Simulation summary

Calculations on Sc5PSe4 in I4/m, tetragonal with GGA-PBEsol yield a volume of 19.4 Å³ per atom. With r2SCAN meta-GGA, we obtain for TiAlO3 in Pnma, orthorhombic (uniaxial [010] strain of -3%) a volume of 8.8 Å³ per atom. Calculations on Ta2W3Ti2 in R-3m, rhombohedral with PET-OMat-S (machine-learned potential) yield a volume of 16.8 Å³ per atom. Calculations on Zr4NiGa in P4/mcc (at 6 GPa) with SevenNet-l3i5 (machine-learned potential) yield a volume of 18.8 Å³ per atom. With HSE06 hybrid DFT, we obtain for ZrZnPbAl in Pmmm, orthorhombic a volume of 19.7 Å³ per atom. With r²SCAN+D3(BJ), we obtain for 1T-VS2 in P-3m1, trigonal (at 4.5 gigapascals) a volume of 15.6 Å³ per atom. Calculations on K2NiF4-type Ca2GeO4 with mBEEF yield a volume of 11.8 Å³ per atom. When Ca2GeO4 (Pnma) is measured, the volume is 14.46 Å³/atom (295 K, diffraction). Calculations on Ca3CdO4 in Pmmm with HSE06 hybrid DFT yield a volume of 13.7 Å³ per atom. With GGA-PBEsol, we obtain for PdZnO2 in R-3m, rhombohedral a volume of 11.4 Å³ per atom. With GGA-PBEsol, we obtain for Ni5Ga3 in Cmmm a volume of 11.4 Å³ per atom. As measured, it has a volume of 11.92 Å³/atom (diffraction). With GGA-PBEsol, we obtain for Mg3In2Ga3 in Immm a volume of 20.3 Å³ per atom. Calculations on Cu2Al2GeO6 in C2/m, monoclinic with SevenNet-l3i5 (machine-learned potential) yield a volume of 11.4 Å³ per atom. With MACE-MPA-0 (machine-learned potential), we obtain for CdSnGe2P3As in P1 a volume of 23.8 Å³ per atom. With r2SCAN meta-GGA, we obtain for WCu5 in Amm2 a volume of 12.4 Å³ per atom. With GGA-PBEsol, we obtain for V2NbGa2 in P4/mbm a volume of 14.6 Å³ per atom. With HSE06 hybrid DFT, we obtain for Sr2HfO4 in I4/mmm, tetragonal (at 15 gigapascals) a volume of 13.8 Å³ per atom.